Task: estimate the GGA-PBEsol result for Ga4AlN2As3 (R3m) (+1% biaxial strain in the (0001) plane).
Answer: lowest zone-center optical phonon frequency (negative if imaginary) 45.79 cm⁻¹

Task: estimate the PET-OMAD-S (machine-learned potential) result for delafossite AgAlO2 (R-3m).
Answer: elastic stiffness c44 20.37 GPa and Voigt-Reuss-Hill Poisson ratio ν_VRH 0.330

Task: estimate the HISS result for ZnGa2O4 (Cmcm).
Answer: calculated minimum direct energy gap 5.298 eV and hole effective mass (harmonic mean over directions) 1.181 m_e

Task: estimate the DFT-LDA result for BaScCu2Ge2 (P-3m1).
Answer: cell volume per atom 20 Å³ per atom

Q: What does optPBE-vdW give for Pb2SSe3Zn2 (Pm, monoclinic)?
A: The ΔEf is -0.5 eV/atom.

Task: estimate the SCAN+rVV10 result for inverse spinel Mg2TiO4 (Imma).
Answer: cell volume per atom 11 Å³ per atom

Q: What does MACE-MPA-0 (machine-learned potential) give for CdO4Y2 (Cmcm, orthorhombic)?
A: The lowest zone-center optical phonon frequency (negative if imaginary) is -34.06 cm⁻¹.

Measurements on ZrTe (P-6m2) find a volume of 23.68 Å³/atom (diffraction).
Q: What does PET-OMAD-S+D3(BJ) (machine-learned potential) give for ZrTe (P4/nmm)?
A: The cell volume per atom is 23 Å³ per atom.